How well do first-principles methods describe NaVO2(IO3)2·H2O (P21)?

Volume. Calculations give 12.77 Å³/atom with r2SCAN+rVV10. Experiment gives 13.60 Å³/atom (293 K, diffraction).